LiAlO2 (R-3m): theory against experiment

Density. Calculations give 2.875 g/cm³ with DFT (LDA). In the lab it is 3.401 g/cm³ (α).

Lattice constant a. Calculations give 2.848 Å with DFT (LDA). In the lab it is 2.8 Å (α), 2.799 Å (α) and 2.801 Å (α, NaHF2 type).

Lattice constant c. Calculations give 16.27 Å with DFT (LDA). In the lab it is 14.18 Å (α), 14.216 Å (powder, X-ray diffraction) and 14.214 Å (α, NaHF2 type).